With DFT-r2SCAN, we obtain for titanium vanadium oxide (Ti3VO) (Pm-3m, #221) a formation energy per atom of -1.13 eV/atom.
Calculations on the (0001) facet of tin niobium sulfide (SnNbS2) (P6_3/mmc, #194) with DFT-r2SCAN yield a non-dissociative H2O adsorption energy with the r2SCAN functional of -0.06 eV.
With a fit to the RPA's screening (on r2SCAN's bands), we obtain for yttrium aluminum oxide (Y3AlO6) (Cmc2_1, #36) a range-separation parameter of the model dielectric function of 1.42 Å⁻¹.
With DFT-r2SCAN, we obtain for the Ca-Ga compound Ca2Ga3 (Cmcm, #63) a volume per atom of 25.6 Å³ per atom.
Calculations on Sc5ZrCu4 (P4mm) (elements: metals) with DFT-r2SCAN yield an E_form of the lowest-energy stoichiometric antisite pair of -0.10 eV.
With r2SCAN+rVV10, we obtain for Sc3GaO (Pm-3m) a degree of elongation of the equilibrium particle shape of 1, a flatness of the equilibrium crystal shape of 1, a largest {hkl} Wulff area fraction of 48 %, an area-averaged γ of the equilibrium crystal shape (ECS) of 1.525 J m-2, an energy of formation for a particle 5 nanometres in size of -1.480 eV/atom and an equilibrium morphology sphericity of 0.95.
With DFT-r2SCAN, we obtain for Cu2CdGeTe3S (Cm, #8) a net spin moment of 0.00 Bohr magnetons per atom.
Calculations on high-temperature La2WO6 with DFT-r2SCAN yield a net spin moment of 0.00 Bohr magnetons per atom.
Calculations on the (0001) surface of Dy2MnIr3 (P63/mmc) with DFT-r2SCAN yield a surface energy σ of 1.90 J m-2.
With band alignment (HSE06, as a correction to r2SCAN), we obtain for the (10-1) facet of calcium aluminum oxide (CaAl2O4) (P2_1, #4) (against: SiC) a conduction-band discontinuity ΔEC relative to cubic SiC at the HSE06 level of 1.84 eV, a HSE06 valence band offset (hole barrier) from cubic SiC of 1.95 eV and a lowest carrier injection barrier from cubic-phase SiC calculated with HSE06 for the lowest-energy facet of 1.84 eV.
Calculations on Cu7Ti10S20 (Cm) with r2SCAN+rVV10 yield a calculated band-gap energy of 0.00 eV.
Calculations on the Li-Cu-Au compound LiCu4Au3 (P4/mmm, #123) with DFT-r2SCAN yield a net spin moment of 0.00 Bohr magnetons per atom.
Calculations on sodium aluminum selenide (Na3AlSe3) (P2_1/c, #14) with DFT-r2SCAN yield an ε_elec from r2SCAN of 3.95.
Calculations on Hf4Al2CN (P-3m1) with DFT-r2SCAN yield a shear modulus G of 113 GPa and a Young's modulus of 273 GPa.
With DFT-r2SCAN, we obtain for the Ca-Mg-Sn compound CaMg4Sn2 (P4_2/mnm, #136) a calculated density of 3.51 g/cc, a ΔE vs. competing phases of 54 meV/atom, an atomization energy per atom of 2.54 eV/atom and a N(EF) of 0.36 per eV per atom.
With a search for surface states (r2SCAN), we obtain for bismuth magnesium oxide (Bi2Mg4O9) (P-3c1, #165) (remark: may differ on a face or cut of like energy) a calculated extension of empty surface states into the gap from the conduction band edge of 0.00 eV, a calculated extent of occupied surface states into the band gap of 0.00 eV and a calculated total in-gap energy width of surface states of 0.00 eV.
Calculations on Zr4NiP (P4/mcc) with DFT-r2SCAN yield a calculated density of 6.78 g/cc, a ΔE vs. competing phases of 84 meV/atom, an atomization energy per atom of 5.83 eV/atom and a N(EF) of 0.84 per eV per atom.
Calculations on Ag8Zn3Sc4ZrF28 (P1) with DFT-r2SCAN yield a B0 of 50 GPa.
With DFT-r2SCAN, we obtain for the (0001) PbSb2O6 surface (P-31m, #162) a surface energy σ of 0.42 J m-2.
With the study of doping limits (r2SCAN, against HSE06's band edges), we obtain for Cu2HgGeSeS3 (Pmn2_1, #31) a p-type doping limit relative to the valence band maximum of 0.14 eV and an n-type dopability limit below the conduction-band minimum (CBM) of 0.198 eV.
Calculations on the (11-23) facet of zinc indium gallium oxide (Zn3InGaO6) (R3m, #160) with DFT-r2SCAN yield a surface energy σ of 1.39 J m-2.
In the lab, MgCuAs (Pnma) shows a volume of 16.40 Å³/atom (diffraction). With DFT-PBEsol, we obtain for MgCuAs (Pnma) a volume per atom of 16.1 Å³ per atom.
With DFT-r2SCAN, we obtain for vanadium aluminum sulfide (V2AlS) (P6_3/mmc, #194) (spin-unpolarized) a volume per atom of 14.6 Å³ per atom.
Calculations on kesterite Cu2ZnSnS4 with DFT-r2SCAN yield a net spin moment of 0.00 Bohr magnetons per atom.